DFT results

| compound | symmetry | case | functional | remark | result | expt. |
|---|---|---|---|---|---|---|
| NaLiGa2Te4 | P-421m | - | DFT-PBEsol | - | density 4.535 g/cm³; mean distance to the nearest neighbour 2.657 Å; lattice constant a 6.710 Å | - |
| ordered Mo0.5W0.5Co2 | #216 | - | DFT-PBE | - | density of states within about 0.2 eV of the Fermi level 1.664 states/eV per atom; spin polarisation near the Fermi level -13.94 %; largest spin moment on one atom 0.429 μB | - |
| BaGe6N8 | #44 | - | PET-MAD-S 1.6 (machine-learned potential) | - | energy of formation -0.39 eV/atom | - |
| ordered Hf0.5Zr0.25Ti0.25O2 | #25 | at 4.5 GPa | HSEsol | - | calculated band gap 4.31 eV | - |
| ordered Hf0.5Ti0.5N | #187 | - | DFT (r2SCAN) | - | density 9.993 g/cm³; mean distance to the nearest neighbour 2.184 Å; lattice constant a 3.045 Å; lattice constant c 5.262 Å | - |
| TaSbO5 | Pmc21 | - | DFT-PBE | doubtful: it includes the strain energy of another functional's geometry | energy of formation -1.98 eV/atom | - |
| In2GaNAs2 | #156 | at 4.5 GPa | DFT (r2SCAN) | - | calculated band gap 0.00 eV | - |
| ordered CdS0.4Se0.2Te0.4 | #160 | -1.5% uniaxial strain along [0001] | hybrid DFT (HSE06) | - | calculated smallest direct gap 0.922 eV | - |
| Co2SnPO7 | Cm | - | DFT (r2SCAN) | - | net moment 0.00 μB/atom | - |
| La4TeS3O4 | #8 | +1% biaxial strain in the (100) plane, other dimensions held | DFT (r2SCAN) | - | calculated smallest direct gap 2.043 eV | - |
| Sr2GdMn3O7 | #47 | - | PBE+U | - | volume 14.0 Å³/atom | - |
| HP-clinoenstatite magnesium metasilicate | - | - | DFT-PBEsol | - | calculated band gap 4.55 eV | MgSiO3 (enstatite, Pbca): band gap = 8.8 eV (300 K, normal-incidence specular reflectance) |
| YSc2AlN4 | #139 | - | PET-OMat-S (machine-learned potential) | - | elastic constant C44 139.4 GPa | - |
| Sn2GeSi5 | Pm | +3% biaxial strain in the (100) plane | DFT (r2SCAN) | - | volume 24.9 Å³/atom | - |
| Hf3C2N | #12 | - | DFT (r2SCAN) | - | calculated band gap 0.00 eV | - |
| Cu6ZnGe | #187 | - | DFT-PBE | - | density of states within about 0.2 eV of the Fermi level 0.304 states/eV per atom | - |
| GeBi2Te4 | - | sheet, +2% uniaxial strain along a shortest lattice vector | hybrid DFT (HSE06) | - | ionization energy 5.48 eV | - |
| rutile germanium oxide | #136 | -0.8% uniaxial strain along [100] | HSE06@PBE | - | calculated smallest direct gap 2.986 eV | unstrained GeO2 (rutile, P42/mnm): band gap = 4.68 eV (10 K, optical absorption) |
| Cu3Sn | Pmmn | at 9 GPa | DFT-PBE | - | lattice constant a 4.275 Å; lattice constant b 5.373 Å; lattice constant c 4.750 Å; density 9.416 g/cm³; mean distance to the nearest neighbour 2.597 Å; shortest distance from Sn to its first shell of neighbours 2.681 Å | Cu3Sn (Pmmn): a = 4.32, b = 5.49, c = 4.74 Å (diffraction, on the paper's own axes); Cu3Sn (orthorhombic Cu3Ti type, Pmmn) at ambient pressure: density = 8.9 g/cm³ |
| PbSrTi2O6 | #99 | - | DFT-PBE | without LO-TO splitting | top optical phonon 773 cm-1 | - |
| InGaNAs | #25 | - | DFT-PBE | without LO-TO splitting | top optical phonon 427 cm-1 | - |
| InNbO4 | Cmmm | +1% biaxial strain in the (001) plane | MS2 | - | calculated smallest direct gap 2.355 eV | - |
| CsW2S6 | #227 | - | DFT-PBE | - | density 4.584 g/cm³; mean distance to the nearest neighbour 2.546 Å; lattice constant a 12.62 Å; mean distance from the S site to its 2 nearest neighbours 2.374 Å | - |
| BaNiAl4O8 | #44 | - | PBE+U | - | lattice constant a 7.942 Å; lattice constant b 8.977 Å; lattice constant c 4.915 Å | - |